SnSe2, two-dimensional crystal, ε_biax = -1.5% in plane | DFT (PBE) (remark: without LO-TO splitting) | highest zone-center phonon frequency: 260 cm-1
InAl3P4 in Amm2, #38, [100] axis strained by +2.25%, remaining dimensions unchanged | DFT (PBE) (remark: without LO-TO splitting) | highest zone-center phonon frequency: 414 cm-1
WSe2, sheet, +1% biaxial strain in its plane | GFN1-xTB (tight binding) (remark: without LO-TO splitting) | highest zone-center phonon frequency: 306 cm-1
Al6NbTa in Cmmm, #65, under biaxial strain of -1.5% in the (010) plane | MACE-MPA-0 (machine-learned potential) (remark: without LO-TO splitting) | highest zone-center phonon frequency: 405 cm-1
Sn4Se5S3 in Cm, #8, +1.5% strain applied along the [001] axis | PBE+D3(BJ) (remark: without LO-TO splitting) | highest zone-center phonon frequency: 296 cm-1
GeSn3Si2N8 in C2, #5 | SevenNet-l3i5 (machine-learned potential) (remark: without LO-TO splitting) | highest zone-center phonon frequency: 886 cm-1
cubic WO3, under biaxial strain of +1% in the (001) plane | PET-OMAD-S (machine-learned potential) (remark: without LO-TO splitting) | highest zone-center phonon frequency: 578 cm-1
cubic TiSrO3 in Pm-3m, #221 | DFT (PBEsol) (remark: without LO-TO splitting) | highest zone-center phonon frequency: 533 cm-1; vs observed: highest zone-centre phonon 546 cm⁻¹ (cubic perovskite, earlier experimental reports)
Ga2InAsSb2 in I-4m2, #119 | PET-MAD-S 1.6 (machine-learned potential) (remark: without LO-TO splitting) | highest zone-center phonon frequency: 237 cm-1
TiWRu2 in P4/mmm | MACE-MPA-0 (machine-learned potential) (remark: without LO-TO splitting) | highest zone-center phonon frequency: 271 cm-1
Sn2PdPt in P-3m1, #164 | DFT (PBE) (remark: without LO-TO splitting) | highest zone-center phonon frequency: 196 cm-1
hexagonal perovskite MgCsCl3, under biaxial strain of -1.2% in the (0001) plane | DFT (PBE) (remark: without LO-TO splitting) | highest zone-center phonon frequency: 362 cm-1
Ni3PtSi8 in P4/mmm, #123 | SevenNet-l3i5 (machine-learned potential) (remark: without LO-TO splitting) | highest zone-center phonon frequency: 349 cm-1
Ag3CuCl4 in P-43m, #215 | GFN1-xTB (tight binding) (remark: without LO-TO splitting) | highest zone-center phonon frequency: 246 cm-1
rutile GeO2 in P4_2/mnm, #136, (001) biaxial strain, ε_∥ = +2%, ε_⊥ = 0 | DFT (PBE) (remark: without LO-TO splitting) | highest zone-center phonon frequency: 743 cm-1; vs observed: unstrained GeO2 (rutile, P42/mnm): highest zone-centre phonon 870 cm⁻¹ (single crystal, nonpolarized backscattering Raman)
Nb2BaSrO6 in P4/mmm, #123 | MACE-MPA-0 (machine-learned potential) (remark: without LO-TO splitting) | highest zone-center phonon frequency: 576 cm-1
Bi2O2S in I4/mmm, #139 | WC (remark: without LO-TO splitting) | highest zone-center phonon frequency: 468 cm-1
Mg6AuAg in P4/mmm | PET-OMat-S (machine-learned potential) (remark: without LO-TO splitting) | highest zone-center phonon frequency: 296 cm-1
A-type Y2O3 in P-3m1, #164, under biaxial strain of +2% in the (10-10) plane | DFT (PBEsol) (remark: without LO-TO splitting) | highest zone-center phonon frequency: 508 cm-1; vs observed: unstrained Y2O3 (Ia-3): highest zone-centre phonon 592 cm⁻¹ (powder, Raman)
AlGaLu2O6 in R3, #146 | DFT (PBEsol) (remark: without LO-TO splitting) | highest zone-center phonon frequency: 669 cm-1
AsB3O6 in C2, #5 | DFT-LDA (remark: without LO-TO splitting) | highest zone-center phonon frequency: 1499 cm-1
GeSi3 in Pmn21, -1.5% biaxial strain in the (010) plane | DFT (PBEsol) (remark: without LO-TO splitting) | highest zone-center phonon frequency: 506 cm-1; vs observed: Si0.75Ge0.25 (diamond-type random alloy, Fd-3m): highest zone-centre phonon 502 cm⁻¹ (film, 300 K, Raman scattering)
RuCoAl2 in P4/mmm | MACE-MPA-0 (machine-learned potential) (remark: without LO-TO splitting) | highest zone-center phonon frequency: 356 cm-1
MoWN2 in P-3m1, #164 | PET-OMat-S (machine-learned potential) (remark: without LO-TO splitting) | highest zone-center phonon frequency: 566 cm-1
WC-type MoP | r2SCAN meta-GGA (remark: without LO-TO splitting) | highest zone-center phonon frequency: 408 cm-1; vs observed: highest zone-centre phonon 409 cm⁻¹ (single crystal, Raman at room temperature)
HfS2 in P-3m1, #164, at the lattice parameters of HfSe2 | PBE+D3(BJ) (remark: without LO-TO splitting) | highest zone-center phonon frequency: 308 cm-1; vs observed: unstrained HfS2 (1T, P-3m1): highest zone-centre phonon 340.2 cm⁻¹ (300 K, Raman scattering)
SbGaPAs in Pm, #6 | PET-MAD-S 1.6 (machine-learned potential) (remark: without LO-TO splitting) | highest zone-center phonon frequency: 346 cm-1
ZnSiN2 in R3m, #160, at the lattice parameters of ZnGeN2 | PET-MAD-S 1.6 (machine-learned potential) (remark: without LO-TO splitting) | highest zone-center phonon frequency: 951 cm-1
TiHfN2 in Pmmn, #59 | MACE-MPA-0 (machine-learned potential) (remark: without LO-TO splitting) | highest zone-center phonon frequency: 600 cm-1
La3SrAs3S in P-6m2, #187 | MACE-MPA-0 (machine-learned potential) (remark: without LO-TO splitting) | highest zone-center phonon frequency: 246 cm-1
Sr2BaO3 in P-3m1, #164, -2% strain applied along the [0001] axis | RPBE (remark: without LO-TO splitting) | highest zone-center phonon frequency: 411 cm-1
InAgEu6 in P-6m2, #187 | PET-OMat-S (machine-learned potential) (remark: without LO-TO splitting) | highest zone-center phonon frequency: 98 cm-1